DFT results

Compound, Symmetry, Case, Theory, Remark, Maximum zone-center phonon frequency (no LO-TO splitting) [cm^-1], experiment
wurtzite BAs, P63mc, at 12 GPa, DFT (PBEsol), without LO-TO splitting, 765, "BAs (zinc blende, F-43m) at ambient pressure: highest zone-centre phonon 698 cm⁻¹ (single crystal, 294 K, Raman spectroscopy)"
Ga3NSb2, No. 119, -, HSEsol, without LO-TO splitting, 390, -
KSbS, P21/m, -, DFT (r2SCAN), without LO-TO splitting, 384, -
ScSbO4, No. 65, -, DFT (PBEsol), without LO-TO splitting, 755, -
RbSiH2, No. 5, -, r2SCAN+D3(BJ)-ATM, without LO-TO splitting, 1946, -
hafnium disulfide, No. 29, -, DFT (r2SCAN), without LO-TO splitting, 385, "HfS2 (P-3m1): highest zone-centre phonon 336 cm⁻¹ (single crystal, Raman scattering)"
AlB2-type zirconium diboride, -, -1.6% uniaxial strain along [1-100], DFT (PBEsol), without LO-TO splitting, 832, -
TaNbSi3As, No. 8, on the lattice of TaNbAsP3, MACE-MPA-0 (machine-learned potential), without LO-TO splitting, 363, -
BaIr2Ni, No. 166, -, DFT (PBEsol), without LO-TO splitting, 241, -
yttrium dialuminide, No. 191, -, DFT-LDA, without LO-TO splitting, 367, -
Cd5S4Se, R3m, at 8 GPa, DFT (r2SCAN), without LO-TO splitting, 339, -
BaSrMgMoO6, No. 216, -, DFT (PBEsol), without LO-TO splitting, 803, -
C54 titanium digermanide, -, "+1% biaxial strain in the (001) plane, other dimensions held", HSE03, without LO-TO splitting, 310, -
K2CaPbO4, No. 10, -, DFT (r2SCAN), without LO-TO splitting, 469, -
B2PAs, Pmc21, +1.2% biaxial strain in the (001) plane, hybrid DFT (HSE06), without LO-TO splitting, 782, -
Cs2HfBr2I4, No. 12, on the lattice of Tl2HfBr2I4, hybrid DFT (HSE06), without LO-TO splitting, 204, -
manganese, No. 166, -, hybrid DFT (HSE06), without LO-TO splitting, 275, -
Ta2AuAl, I4/mmm, -, SevenNet-l3i5 (machine-learned potential), without LO-TO splitting, 273, -
Hf2TaWC4, I4/mmm, -, DFT (PBEsol), without LO-TO splitting, 696, -
Ta2Co, No. 140, +1% biaxial strain in the (110) plane, PET-OMAD-S (machine-learned potential), without LO-TO splitting, 282, -
α-quartz germanium dioxide, -, -1.5% biaxial strain in the (0001) plane, rigid-ion Morse (force field), without LO-TO splitting, 1038, unstrained GeO2 (P3121): highest zone-centre phonon 960 cm⁻¹ (Raman)
La2MnCoSi6, No. 38, -0.75% biaxial strain in the (001) plane, MACE-MPA-0 (machine-learned potential), without LO-TO splitting, 340, -
ScB2C2, I4/mcm, -, DFT (PBEsol), without LO-TO splitting, 1411, -
VSTe, No. 156, -, rVV10, without LO-TO splitting, 301, -
CsRbGeCl4, No. 107, -1% uniaxial strain along [110], DFT (PBEsol), without LO-TO splitting, 201, -
TiMo2Ru, No. 216, at 9 GPa, PET-OMat-S (machine-learned potential), without LO-TO splitting, 260, -
VIrGe, No. 216, -, PET-OMat-S (machine-learned potential), without LO-TO splitting, 226, -
SrRu2O6, No. 162, -, optB88-vdW, without LO-TO splitting, 639, "highest zone-centre phonon 632.5 cm⁻¹ (layered hexagonal, Ru honeycomb, powder, 300 K, polarized Raman)"
SrPb2SiCl2, No. 71, -, optB88-vdW, without LO-TO splitting, 249, -
AgInSn, No. 46, -, PET-OMAD-S (machine-learned potential), without LO-TO splitting, 172, -
L12 Pt3Pb, No. 221, -, DFT (PBEsol), without LO-TO splitting, 157, -
MgCd2Zn3S6, No. 25, -, DFT (r2SCAN), without LO-TO splitting, 399, -